How well do first-principles methods describe tungstenite (WS2) (P63/mmc)?

Highest zone-center phonon (calculated without LO-TO splitting)
- calculated, LDA: 441.9 cm⁻¹
- calculated, rev-vdW-DF2: 430.5 cm⁻¹
- calculated, r²SCAN+rVV10: 442 cm⁻¹
- calculated, vdW-DF-C09: 435.9 cm⁻¹
- calculated, HSE06+D3: 460.2 cm⁻¹
- calculated, SevenNet-l3i5+D3(BJ) (machine-learned potential): 438.7 cm⁻¹
- calculated, r²SCAN+D3(BJ): 443.6 cm⁻¹
- calculated, BEEF-vdW: 425.6 cm⁻¹
- calculated, rVV10: 418.2 cm⁻¹
- calculated, MACE-MPA-0+D3(BJ) (machine-learned potential): 440.4 cm⁻¹
- calculated, GFN1-xTB (tight binding): 449.7 cm⁻¹
- calculated, PET-MAD-S 1.6+D3(BJ) (machine-learned potential): 424.9 cm⁻¹
- calculated, optB88-vdW: 425.4 cm⁻¹
- measured: 438.3 cm⁻¹ (powder, 300 K, infrared reflectance)
- measured: 438 cm⁻¹ (at 300 K, by infrared reflectance, on a pressed pellet)

Cohesive energy
- calculated, AFQMC on cohesion (with the RPA's size correction): 5.9 eV/atom
- calculated, r²SCAN+rVV10: 5.77 eV/atom
- calculated, r2SCAN: 5.53 eV/atom
- measured: 5.78 eV per atom
- measured: 5.71 eV per atom (heats of formation)

Density
- calculated, vdW-DF3-opt2: 7.67 g/cm³
- calculated, HSE06+D3: 7.646 g/cm³
- calculated, r2SCAN: 7.19 g/cm³
- calculated, r²SCAN+D4: 7.53 g/cm³
- calculated, r²SCAN+D3(BJ): 7.64 g/cm³
- calculated, rVV10: 7.376 g/cm³
- calculated, rev-vdW-DF2: 7.628 g/cm³
- calculated, r²SCAN+rVV10: 7.58 g/cm³
- calculated, optB86b-vdW: 7.6 g/cm³
- measured: 7.6 g/cm³